Computed values

Formula  Space group  experimental value  Functional  V/N [Å³/atom]
Co2Al3  I4/mmm  -  r2SCAN  12.2
BaPdIn3  Cmcm  -  r2SCAN  27.1
Ba2V3O9  P21  volume 14.70 Å³/atom (diffraction)  r2SCAN  14.9
cadmium silicon phosphide chalcopyrite  -  -  r2SCAN+rVV10  21.1